scheelite samarium vanadate by GGA-PBEsol -> volume per atom 12.2 Å³/atom; vs experimental value: SmVO4 (I41/amd): volume 13.89 Å³/atom (diffraction)
ZnLiRbO2 (space group C2/m), S-on-O substitution (SO) (3-fold site), 4.17% S by N12-SX -> calculated largest energy gap near the Fermi level 3.812 eV, calculated occupied-unoccupied gap 3.812 eV
iron(III) oxide (space group R-3c) by r²SCAN -> electronic density of states near the Fermi level (within about 0.2 eV) 0.933 states/eV per atom, spin polarization around the Fermi energy -34.31 %, largest atomic spin magnetic moment 2.884 Bohr magnetons; vs experimental value: ordered moment 4.6 μB (for Fe)
3R-tantalum disulfide (space group R3m) by HSE06+D3(BJ) -> electronic density of states near the Fermi level (within about 0.4 eV) 0.511 states/eV per atom
ZnNi2V (space group P4/mmm) by r²SCAN -> electronic density of states near the Fermi level (within about 0.2 eV) 0.617 states/eV per atom, mean Fermi velocity ⟨vF⟩ 3.957 10⁵ m/s
La2Ni4GeSi3 (space group P-4m2), neutral Si vacancy (5-fold site), 30-atom cell by HSE06 -> electronic density of states near the Fermi level (within about 0.4 eV) 0.411 states/eV per atom
Al3PAsSb (space group P3m1), neutral As vacancy (site 2 of 2), 48-atom cell, from the pure elements by PET-OMat-S+D3(BJ) (machine-learned potential) -> formation energy 3.48 eV
strontium zinc oxide (space group P3121) by HSE06 -> bulk modulus 100 GPa
bismuth chromite (space group Pnma) by r2SCAN+rVV10 (remark: not the ground state) -> largest atomic spin magnetic moment 2.559 Bohr magnetons; vs experimental value: BiCrO3 (monoclinic distorted perovskite, C2/c): ordered moment 2.55 μB (powder, for Cr, neutron diffraction)
RuYO4(001) (space group P21/c), 10.8 Å film by optB88-vdW -> workfunction 4.60 eV
Cu3IrMg4 (space group P4/mmm), neutral Mg vacancy (VMg), 32-atom cell, from the pure elements by r²SCAN -> formation energy 1.93 eV
Au4SnSiSb2 (space group Imma) by optB88-vdW -> electronic density of states near the Fermi level (within about 0.4 eV) 0.407 states/eV per atom